First-principles data

Q: What does GGA-PBEsol give for theta-tantalum mononitride (P-6m2)?
A: The volume is 11 Å³ per atom.
Experiment gives TaN (P-6m2) a volume of 10.78 Å³/atom (diffraction).

Q: What does r2SCAN meta-GGA give for TlBiSe2 (R-3m)?
A: The volume is 30 Å³ per atom.

Task: estimate the EAM (force field) result for NiPd (I41/amd).
Answer: volume 13 Å³ per atom

Task: estimate the GGA-PBE result for 3C-SiC (F-43m) (at 10 GPa).
Answer: volume 10 Å³ per atom
Experimentally, SiC (F-43m) at ambient pressure has a volume of 10.35 Å³/atom (diffraction).

Q: What does PET-MAD-S 1.6+D3(BJ) (machine-learned potential) give for CaZn2P2 (P-3m1) (at 10 GPa)?
A: The volume is 17 Å³ per atom.
Experimentally, CaZn2P2 (P-3m1) at ambient pressure has a volume of 19.31 Å³/atom (diffraction).

Task: estimate the GGA-PBEsol result for CaCl2 (calcium chloride) (Fm-3m).
Answer: volume 24 Å³ per atom
As measured, CaCl2 (Pnnm) has a volume of 28.09 Å³/atom (diffraction).

Task: estimate the DFT-LDA result for Ca4SeO3 (Pm-3m).
Answer: volume 16 Å³ per atom

Q: What does r2SCAN meta-GGA give for hcp Y (P63/mmc)?
A: The volume is 33 Å³ per atom.
In the lab, it shows a volume of 33.18 Å³/atom (diffraction).

Q: What does PW91 give for NiAs-type SnCu (+2% [0001] uniaxial strain)?
A: The volume is 20 Å³ per atom.
Measurements on unstrained SnCu (P63/mmc) find a volume of 19.33 Å³/atom (diffraction).

Q: What does PET-OMAD-S (machine-learned potential) give for LaBi (Fm-3m)?
A: The volume is 36 Å³ per atom.

Task: estimate the GGA-PBE result for rock-salt lead(II) selenide (Fm-3m) (under 4 GPa).
Answer: volume 28 Å³ per atom
When PbSe (Fm-3m) at ambient pressure is measured, the volume is 28.71 Å³/atom (diffraction).

Task: estimate the DFT-LDA result for Ga2AlP2As (I-4m2).
Answer: volume 21 Å³ per atom

Q: What does PET-OMat-S (machine-learned potential) give for Ti (P6/mmm) (at 12 GPa)?
A: The volume is 16 Å³ per atom.
Measurements on Ti (P63/mmc) at ambient pressure find a volume of 17.66 Å³/atom (diffraction).

Q: What does GGA-PBEsol give for NbWCN (P3m1)?
A: The volume is 11 Å³ per atom.

Task: estimate the GGA-PBEsol result for SrPbMo2O8 (I-4).
Answer: volume 15 Å³ per atom

Q: What does GGA-PBEsol give for BAl2As3 (P3m1)?
A: The volume is 20 Å³ per atom.

Q: What does DFT-LDA give for NiAs-type PtSb (P63/mmc)?
A: The volume is 20 Å³ per atom.
Experiment gives it a volume of 20.20 Å³/atom (diffraction).

Q: What does rev-vdW-DF2 give for Lu3PbC (Pm-3m)?
A: The volume is 21 Å³ per atom.

Task: estimate the GGA-PBE result for kotulskite (palladium monotelluride) (P63/mmc) (under 2 GPa).
Answer: volume 22 Å³ per atom
When PdTe (P63/mmc) at ambient pressure is measured, the volume is 21.17 Å³/atom (diffraction).

Q: What does r2SCAN+rVV10 give for ScGaN2 (R-3m)?
A: The volume is 10 Å³ per atom.

Q: What does PET-MAD-S 1.6+D3(BJ) (machine-learned potential) give for CuAu-ordered GaP0.5As0.5 (+2.25% isotropic strain within the (001) plane)?
A: The volume is 22 Å³ per atom.

Q: What does GGA-PBE give for FeSb (P63/mmc) (remark: not the ground state)?
A: The volume is 18 Å³ per atom.

Q: What does DFT-LDA give for TiOS (P213)?
A: The volume is 13 Å³ per atom.

Task: estimate the GGA-PBEsol result for AlSb (F-43m).
Answer: volume 29 Å³ per atom
In the lab, it shows a volume of 28.86 Å³/atom (diffraction).

Q: What does r2SCAN meta-GGA give for ordered AlP0.75Sb0.25 (R3m)?
A: The volume is 23 Å³ per atom.

Task: estimate the GGA-PBEsol result for tetragonal BaO2 (I4/mmm).
Answer: volume 16 Å³ per atom
In the lab, BaO2 (I4/mmm) shows a volume of 16.52 Å³/atom (diffraction).

Task: estimate the MS2 result for zinc-blende boron arsenide (-0.8% isotropic strain within the (111) plane).
Answer: volume 13 Å³ per atom
Experimentally, unstrained BAs (F-43m) has a volume of 13.63 Å³/atom (diffraction).

Task: estimate the GGA-PBE result for tetragonal lanthanum dicarbide (I4/mmm) (under 8 GPa).
Answer: volume 16 Å³ per atom
Measurements on LaC2 (I4/mmm) at ambient pressure find a volume of 16.95 Å³/atom (diffraction).

Task: estimate the r2SCAN meta-GGA result for CuAl (Pm-3m).
Answer: volume 13 Å³ per atom
In experiments on CuAl (C2/m), the volume is 14.03 Å³/atom (diffraction).

Task: estimate the GGA-PBE result for B2NP (P-4m2) (+4.5% [001] uniaxial strain).
Answer: volume 9 Å³ per atom

Q: What does PET-OMAD-S (machine-learned potential) give for YScIn2N4 (R-3m)?
A: The volume is 13 Å³ per atom.

Q: What does PET-OMAD-S+D3(BJ) (machine-learned potential) give for wurtzite zinc telluride (+0.8% [0001] uniaxial strain)?
A: The volume is 27 Å³ per atom.
In experiments on unstrained ZnTe (P63mc), the volume is 27.59 Å³/atom (diffraction).